DFT results

1. chalcopyrite ZnSiN2, under biaxial strain of +2.4% in the (001) plane: r2SCAN unit cell dimension a 4.550 angstrom, lattice parameter c 8.074 angstrom, density 4.826 g/cm³, average nearest-neighbour interatomic distance 1.832 angstrom, shortest Si–X distance (X in the first shell) 1.753 angstrom, longest Si bond length in the first coordination shell 1.753 angstrom
2. LaRu2SiAs in I4mm, under 2 GPa: r2SCAN unit cell dimension a 4.208 angstrom, lattice parameter c 10.12 angstrom, density 8.232 g/cm³, average nearest-neighbour interatomic distance 2.556 angstrom, shortest La–X distance (X in the first shell) 3.252 angstrom, longest La bond length in the first coordination shell 4.208 angstrom
3. LaSeF in P-6m2: r2SCAN unit cell dimension a 4.194 angstrom, lattice parameter c 4.202 angstrom, density 6.144 g/cm³, average nearest-neighbour interatomic distance 2.683 angstrom
4. CaYIr2Al in C2: PBEsol unit cell dimension a 6.983 angstrom, lattice constant b 8.630 angstrom, lattice parameter c 3.997 angstrom, density 9.083 g/cm³, average nearest-neighbour interatomic distance 2.690 angstrom, mean interatomic distance between yttrium and its 15 nearest neighbouring atoms 3.261 angstrom
5. Sn3Ge8Si in P3m1: r2SCAN unit cell dimension a 4.146 angstrom, lattice parameter c 20.57 angstrom, density 5.235 g/cm³, average nearest-neighbour interatomic distance 2.499 angstrom, shortest Sn–X distance (X in the first shell) 2.588 angstrom, longest Sn bond length in the first coordination shell 2.662 angstrom
6. Sr5MgO6 in C2/m, under biaxial strain of +3% in the (100) plane: r2SCAN unit cell dimension a 6.070 angstrom, lattice constant b 11.02 angstrom, lattice parameter c 6.323 angstrom, density 4.675 g/cm³, average nearest-neighbour interatomic distance 2.453 angstrom, shortest Sr–X distance (X in the first shell) 2.522 angstrom
7. Fe5Rh in C2/m: r2SCAN unit cell dimension a 9.222 angstrom, lattice constant b 2.902 angstrom, lattice parameter c 5.809 angstrom, density 8.609 g/cm³, average nearest-neighbour interatomic distance 2.497 angstrom, cell angle beta (conventional cell) 108.5 deg
8. ZrHfNiSi3 in Amm2: r2SCAN unit cell dimension a 3.651 angstrom, lattice constant b 3.746 angstrom, lattice parameter c 14.24 angstrom, density 7.035 g/cm³, average nearest-neighbour interatomic distance 2.542 angstrom
9. ordered Sc0.25In0.5Al0.25N in Cmmm: HSE06 unit cell dimension a 6.332 angstrom, lattice constant b 8.931 angstrom, lattice parameter c 3.182 angstrom, density 6.600 g/cm³, average nearest-neighbour interatomic distance 2.183 angstrom, shortest N–X distance (X in the first shell) 2.100 angstrom
10. InTeS in Cmcm: PBEsol unit cell dimension a 3.931 angstrom, lattice constant b 13.86 angstrom, lattice parameter c 5.647 angstrom, density 5.925 g/cm³, average nearest-neighbour interatomic distance 2.685 angstrom, shortest Te–X distance (X in the first shell) 2.876 angstrom
11. ordered Ge0.5Si2.5N4 in F-43m: r2SCAN unit cell dimension a 7.810 angstrom, density 4.534 g/cm³, average nearest-neighbour interatomic distance 1.832 angstrom, shortest Ge–X distance (X in the first shell) 1.846 angstrom, longest Ge bond length in the first coordination shell 1.846 angstrom
12. SrAgO2 in P4/mmm: r2SCAN unit cell dimension a 4.199 angstrom, lattice parameter c 3.360 angstrom, density 6.377 g/cm³, average nearest-neighbour interatomic distance 2.247 angstrom
13. KLaPbF6 in P3: PBEsol unit cell dimension a 6.497 angstrom, lattice parameter c 3.774 angstrom, density 6.008 g/cm³, average nearest-neighbour interatomic distance 2.470 angstrom
14. BaCu3O4 in Cmmm: r2SCAN unit cell dimension a 5.508 angstrom, lattice constant b 10.97 angstrom, lattice parameter c 3.954 angstrom, density 5.447 g/cm³, average nearest-neighbour interatomic distance 2.029 angstrom, shortest Cu–X distance (X in the first shell) 1.914 angstrom [expt.: a = 5.54, b = 10.97, c = 3.94 Å (diffraction, on the paper's own axes)]
15. Fe7Pd in Im-3m: r2SCAN unit cell dimension a 5.814 angstrom, density 8.406 g/cm³, average nearest-neighbour interatomic distance 2.517 angstrom
16. ordered Mg0.25Hg0.5Zn0.25Se in R3m, uniaxial [0001] strain of +0.8%: r2SCAN unit cell dimension a 4.225 angstrom, lattice parameter c 41.92 angstrom, density 6.201 g/cm³, average nearest-neighbour interatomic distance 2.561 angstrom, shortest Mg–X distance (X in the first shell) 2.573 angstrom, longest Mg bond length in the first coordination shell 2.581 angstrom
17. Ti3C2Ge in P63/mmc: r2SCAN unit cell dimension a 3.089 angstrom, lattice parameter c 17.82 angstrom, density 5.418 g/cm³, average nearest-neighbour interatomic distance 2.215 angstrom [expt.: a = 3.07, c = 17.76 Å, density = 5.55 g/cm³]
18. CaHfBi2 in C2/m: r2SCAN unit cell dimension a 7.452 angstrom, lattice constant b 4.304 angstrom, lattice parameter c 7.826 angstrom, density 8.880 g/cm³, average nearest-neighbour interatomic distance 3.052 angstrom, mean interatomic distance between hafnium and its 6 nearest neighbouring atoms 3.001 angstrom
19. ordered Ge0.5Si0.5O2 in Cc: r2SCAN unit cell dimension a 5.067 angstrom, lattice constant b 8.712 angstrom, lattice parameter c 8.401 angstrom, density 2.952 g/cm³, average nearest-neighbour interatomic distance 1.634 angstrom, cell angle beta (conventional cell) 91.95 deg
20. ordered Sn0.5Ge2Si0.5N4 in R3m: r2SCAN unit cell dimension a 5.843 angstrom, lattice parameter c 14.43 angstrom, density 6.413 g/cm³, average nearest-neighbour interatomic distance 1.898 angstrom
21. Ba6ZrSe5S3 in Fmm2: r2SCAN unit cell dimension a 12.81 angstrom, lattice constant b 12.95 angstrom, lattice parameter c 12.90 angstrom, density 4.366 g/cm³, average nearest-neighbour interatomic distance 2.970 angstrom
22. ZrRuFeSi in Imm2: HSE06 unit cell dimension a 6.039 angstrom, density 8.331 g/cm³, average nearest-neighbour interatomic distance 2.615 angstrom, mean interatomic distance between zirconium and its 8 nearest neighbouring atoms 2.615 angstrom
23. Sn2CdO2Cl2 in C2/m: r2SCAN+rVV10 unit cell dimension a 12.52 angstrom, lattice constant b 3.641 angstrom, lattice parameter c 8.001 angstrom, density 5.100 g/cm³, average nearest-neighbour interatomic distance 2.313 angstrom, cell angle beta (conventional cell) 126.1 deg
24. ordered Sn0.5Ge0.2Si0.3 in R3m, under 2 GPa: PBEsol unit cell dimension a 4.186 angstrom, lattice parameter c 52.65 angstrom, density 5.132 g/cm³, average nearest-neighbour interatomic distance 2.542 angstrom, shortest Ge–X distance (X in the first shell) 2.521 angstrom, longest Ge bond length in the first coordination shell 2.630 angstrom
25. Mg2Rh in C2/m: r2SCAN unit cell dimension a 4.489 angstrom, lattice constant b 4.489 angstrom, lattice parameter c 5.514 angstrom, density 4.953 g/cm³, average nearest-neighbour interatomic distance 2.666 angstrom, mean interatomic distance between rhodium and its 8 nearest neighbouring atoms 2.668 angstrom
26. SrHN in I4mm: r2SCAN unit cell dimension a 3.785 angstrom, lattice parameter c 5.994 angstrom, density 3.969 g/cm³, average nearest-neighbour interatomic distance 1.500 angstrom
27. HgGaCl4 in P-1: r2SCAN+D3(BJ) unit cell dimension a 6.382 angstrom, lattice constant b 6.433 angstrom, lattice parameter c 9.307 angstrom, density 4.220 g/cm³, average nearest-neighbour interatomic distance 2.240 angstrom
28. LiIrS2 in P-3m1: r2SCAN unit cell dimension a 3.613 angstrom, lattice parameter c 5.618 angstrom, density 6.882 g/cm³, average nearest-neighbour interatomic distance 2.459 angstrom
29. La3Cu2 in Fmmm: r2SCAN unit cell dimension a 5.189 angstrom, lattice constant b 5.190 angstrom, lattice parameter c 20.10 angstrom, density 6.672 g/cm³, average nearest-neighbour interatomic distance 3.126 angstrom, mean interatomic distance between copper and its 8 nearest neighbouring atoms 3.140 angstrom
30. GeC in R-3m, +3% biaxial strain in the (10-10) plane: r2SCAN unit cell dimension a 3.236 angstrom, lattice parameter c 16.89 angstrom, density 5.409 g/cm³, average nearest-neighbour interatomic distance 1.800 angstrom, shortest Ge–X distance (X in the first shell) 2.006 angstrom, longest Ge bond length in the first coordination shell 2.036 angstrom
31. KHfO3 in C2/m: HSE06 unit cell dimension a 11.06 angstrom, lattice constant b 4.116 angstrom, lattice parameter c 7.209 angstrom, density 6.185 g/cm³, average nearest-neighbour interatomic distance 2.028 angstrom, cell angle beta (conventional cell) 119.7 deg
32. Zn2SnSe4 in I-4: r2SCAN unit cell dimension a 5.625 angstrom, lattice parameter c 11.35 angstrom, density 5.231 g/cm³, average nearest-neighbour interatomic distance 2.478 angstrom